## monoclinic Zn4SSeTe2 (Cm, No. 8), [010] axis strained uniaxially by -1.5%
DD-r2SCANH results
calculated minimum direct band gap: 1.582 eV

## rhombohedral KLi2Sb (R-3m, No. 166)
HSE06 results
calculated minimum direct band gap: 1.182 eV
hole effective mass (harmonic mean over directions): 0.322 m0

## tetragonal YGe2TaO8 (I-4m2, No. 119)
SCAN results
calculated minimum direct band gap: 4.201 eV

## monoclinic LiCuP2 (C2/m, No. 12), constrained to the LiAuP2 lattice
HSE06 results
calculated minimum direct band gap: 2.087 eV

## monoclinic Cu2In2S3Te (C2, No. 5), strained +1.2% in shear between [100] and [010]
HSE06 results
calculated minimum direct band gap: 1.159 eV
strain energy per atom: 0.377 meV per atom
shear stress component: 0.430 GPa

## monoclinic Na6H4IBr (C2/m, No. 12)
HSE06 results
calculated minimum direct band gap: 3.670 eV
hole effective mass (harmonic mean over directions): 0.671 m0
GH: 8.31 GPa
E_VRH: 21.63 GPa
Poisson's ratio (Voigt–Reuss–Hill average): 0.302
longitudinal wave velocity of the polycrystalline aggregate: 3.488 km/s

## rhombohedral NaNCO (R-3, No. 148)
CAM-B3LYP results
calculated minimum direct band gap: 9.288 eV

## FeSi-type RuGe
r2SCAN0 results
remark: doubtful
calculated minimum direct band gap: 1.470 eV
lab value: band gap = 0.15 eV (B20 cubic, ceramic, electrical resistivity)

## tetragonal LaGa6AlN8 (P-42m, No. 111)
HISS+SOC results
calculated minimum direct band gap: 3.752 eV

## B2PSb (R3m), +2% uniaxial strain along [11-20]
HSE06 results
calculated minimum direct band gap: 1.515 eV

## Ga3PAs2 (Imm2)
LDA results
calculated minimum direct band gap: 0.920 eV

## tetragonal Ca4AsSbO (I4mm, No. 107), (100) in-plane biaxial strain of -0.8%
HSE06 results
calculated minimum direct band gap: 1.982 eV
strain energy per atom: 1.144 meV per atom
average in-plane stress (σxx + σyy)/2 (tensile > 0): -0.955 GPa

## trigonal Y2CN2O2 (P-3m1, No. 164)
LDA results
calculated minimum direct band gap: 3.706 eV

## monoclinic Li2CS3 (P2_1/m, No. 11)
LDA results
calculated minimum direct band gap: 1.391 eV

## orthorhombic SrB2S4 (Cccm, No. 66)
mBJ results
calculated minimum direct band gap: 3.743 eV

## rhombohedral Ti2Pt2GeSi (R3m, No. 160), [0001] axis strained uniaxially by -1.5%
GW (G₀W₀@r2SCAN) results
calculated minimum direct band gap: 1.797 eV

## rhombohedral Sc2In2Al3N7 (R3m, No. 160)
optPBE-vdW results
calculated minimum direct band gap: 1.629 eV

## orthorhombic RbKAlF5 (Pmmm, No. 47), strained +3% in shear between [010] and [100]
DD-RSH-CAM+SOC results
calculated minimum direct band gap: 13.51 eV

## trigonal Ga4Te3Se (P3m1, No. 156), strained +1.5% in shear between [0001] and [11-20]
HSE06+D3 results
calculated minimum direct band gap: 1.101 eV
strain energy per atom: 0.144 meV per atom
shear stress component: 0.087 GPa

## AlIn3GeO8 (Cm), on the lattice of AlGa3GeO8
HSE06 results
calculated minimum direct band gap: 3.835 eV

## rhombohedral In2TeSe (R3m, No. 160)
GW (G₀W₀@r2SCAN) results
calculated minimum direct band gap: 0.931 eV

## tetragonal BeCdO2 (P-4m2, No. 115)
HSE06 results
calculated minimum direct band gap: 2.468 eV
ΔE (vs. Pmn21 phase): 93.77 meV per atom

## orthorhombic Ag2GeSeTe2 (Cmc2_1, No. 36)
r2SCAN+D3(BJ) results
calculated minimum direct band gap: 0.353 eV

## tetragonal AuIn3As2Te2 (P-4m2, No. 115), strained +2.25% in shear between [110] and [001]
LC-ωPBE results
calculated minimum direct band gap: 4.275 eV
strain energy per atom: 1.713 meV per atom
shear stress component: 0.839 GPa